Computed values

Ge2 N4 Si1(010) slab [P2<sub>1</sub>/m], 4.5 Å film; PBEsol; ionization energy 6.03 eV
Hf1 N5 Nb2 Zr2 [Cm]; PBE; near-Fermi-level density of states (DOS, window half-width ≈ 0.4 eV) 0.335 states/eV per atom
greenockite (cadmium sulphide), (11-20) slab, 6.2 Å film; HSE06@PBE; electron affinity (EA) 3.76 eV [experiment: CdS (P63mc): electron affinity 4.5 eV]
Bi2Sb4Se2Te7 [P1], neutral Sb vacancy (site 3 of 4), 30-atom cell, from the pure elements; PET-OMat-S+D3(BJ) (machine-learned potential); formation energy 1.59 eV
HfSe2, sheet; HSE06; calculated width of the largest electronic gap close to E<sub>F</sub> 1.164 eV; calculated energy gap between occupied and unoccupied states 1.164 eV
Fe4 Ge1 Mg1 O8 [F-43m]; PBEsol; near-Fermi-level density of states (DOS, window half-width ≈ 0.4 eV) 0.451 states/eV per atom; near-E<sub>F</sub> spin polarization -68.53 %; highest spin moment of any atom 3.574 Bohr magnetons
Bi3 Cl1 O4 P1 Sb1 [P1]; PBE; V/N 19.2 Å3/atom
Co1 Ni2(0001) slab [P-3m1], 12.0 Å film; vdW-DF; vacuum work function 4.59 eV
Ge1 Si3 Ti1 Zr1(100) slab [C2], 6.5 Å film; PBEsol; vacuum work function 4.12 eV
Mo1 S2 Se2 W1 [P3m1], substitutional bismuth impurity at the sulfur site (Bi<sub>S</sub>) (site 2 of 4), 1 in 12; PBE; calculated width of the largest electronic gap close to E<sub>F</sub> 0.289 eV; calculated energy gap between occupied and unoccupied states 0.000 eV [experiment: Mo1 S2 Se2 W1 (alloy, P63/mmc): optical gap 1.74 eV (nanostructure, UV-Vis absorbance)]
bcc iron [Im-3m]; PBE; magnetic moment 2.20 μ_B/atom [experiment: saturation moment per atom 2.216 μB (extrapolated to 0 K)]
Cd1 Mg2 S4 Zn1(11-20) slab [R-3m], 3.7 Å film; LAK (remark: doubtful: it includes the strain energy of another functional's geometry); surface formation energy 0.32 J/m2